{"compound": "Al4CuNi3", "space_group": "P4/mmm", "method": "SevenNet-0 (machine-learned potential)", "elastic stiffness c44 [GPa]": 38.18, "Poisson's ratio (Hill)": 0.392, "longitudinal acoustic velocity (polycrystalline average) [km s⁻¹]": 5.632, "aggregate shear-wave velocity VS [km s⁻¹]": 2.378, "Debye temperature from elastic wave velocities [K]": 345.7}
{"compound": "BiScO3", "space_group": "R-3", "system": "at 2 GPa", "method": "DFT-PBEsol", "min. optical phonon freq. at Γ (imag. as negative) [cm-1]": 102.0, "average ε∞": 6.210, "direction-averaged n(0)": 2.492, "birefringence Δn (ne − no)": -0.021}
{"compound": "Al3B2P3Sb2", "space_group": "R3m", "method": "DFT-PBEsol", "calculated energy gap [eV]": 0.00}
{"compound": "rock-salt BaSe", "space_group": "Fm-3m", "method": "PET-MAD-S 1.6+D3(BJ) (machine-learned potential)", "volume per atom [Å³/atom]": 36.0, "measured": "volume = 35.94 Å³/atom (diffraction)"}